Calculated properties

crystal & symmetry & case & measured & functional & volume [Å³/atom] \\
\hline
TaSe4 & P4/mcc & - & - & vdW-DF-C09 & 22.3 \\
ordered Mg0.5Zn0.5O & Pmn2_1 & +3% uniaxial strain parallel to [010] & - & PBE+D3(BJ) & 12.6 \\
SnBi2Te4 & I-4m2 & at 3 GPa & - & PET-OMAD-S (machine-learned potential) & 31.8 \\
ScGe2SbTe5 & P3m1 & - & - & LDA & 27.8 \\
Mn2NiAuSb2 & R3m & biaxially strained by +1% in the (0001) plane & - & PBE & 20.0 \\
Mo6PtAl & Pm-3 & +1.5% uniaxial strain parallel to [110] & - & EAM (force field) & 16.3 \\
Zr2Ti2CrN5 & Immm & +4.5% uniaxial strain parallel to [100] & - & PBEsol & 10.6 \\
Cr3Fe3Ir2 & P-6m2 & - & - & LDA & 11.2 \\
CdMgZn2Se2Te2 & Cmm2 & - & - & r²SCAN & 28.1 \\
cubic KZnF3 & - & -2% uniaxial strain parallel to [001] & unstrained KZnF3 (Pm-3m): volume = 13.29 Å³/atom (diffraction) & PBE+D3 & 14.0 \\
PbBi2ZrO6 & R32 & pressure: 6 GPa & - & PBE & 15.8 \\
PbVO3 & P4mm & - & volume = 13.53 Å³/atom (300 K, diffraction) & PET-OMat-S (machine-learned potential) & 14.5 \\
B3N2As & C2/m & - & - & LDA & 9.6 \\
TiCoNiSi6 & I4mm & +3% uniaxial strain parallel to [100] & - & PBE & 14.5 \\
Ti3Al3C5 & P6_3/mmc & - & - & PBEsol & 10.6 \\
Al2CS & P3m1 & - & - & LDA & 14.9 \\
InGa2AlO6 & Cm & biaxially strained by -1.6% in the (001) plane & - & MACE-MPA-0 (machine-learned potential) & 11.3 \\
PbBi6Te10 & R-3m & - & volume = 33.75 Å³/atom (diffraction) & PET-MAD-S 1.6+D3(BJ) (machine-learned potential) & 34.9 \\
GaAlAsSb & P3m1 & biaxially strained by +2% in the (0001) plane & - & PBEsol & 26.5 \\
ordered Zr0.5Ti0.5O2 & Pnc2 & - & - & PBE & 11.7 \\
Pb2LaTaO6 & P4/mmm & - & - & MACE-MPA-0 (machine-learned potential) & 16.3 \\
Ga2Ta3 & P4/mbm & - & - & PET-OMat-S (machine-learned potential) & 16.7 \\
Ag & - & +2.4% uniaxial strain parallel to [110] & unstrained Ag (Fm-3m): volume = 16.87 Å³/atom (diffraction) & SCC-DFTB (tight binding) & 19.3 \\
GeSi2N4 & R3m & +1.5% uniaxial strain parallel to [0001] & - & PBE & 9.1 \\
YRu2Si2 & I4/mmm & pressure: 8 GPa & - & RPBE & 16.2 \\
HfTiSe2Te2 & P3m1 & biaxially strained by -1% in the (0001) plane & - & PBE+D3(BJ) & 24.3 \\
InCoF4 & P-43m & - & - & LAK & 17.3 \\
CdZnSeTe & P3m1 & biaxially strained by +1% in the (0001) plane & - & PBE & 30.5 \\
Pd5In3 & Pbam & biaxially strained by -0.5% in the (010) plane & unstrained Pd5In3 (Pbam): volume = 16.35 Å³/atom (diffraction) & PBE & 17.2 \\
B2 AgCl & - & - & AgCl (Fm-3m): volume = 21.33 Å³/atom (diffraction) & PET-OMat-S (machine-learned potential) & 20.1 \\
AgScF4 & R-3m & - & - & SevenNet-0 (machine-learned potential) & 13.7 \\
LaRu3Si2 & P6/mmm & biaxially strained by +2.4% in the (0001) plane & unstrained LaRu3Si2 (P63/m): volume = 16.55 Å³/atom (diffraction) & PBEsol & 16.5 \\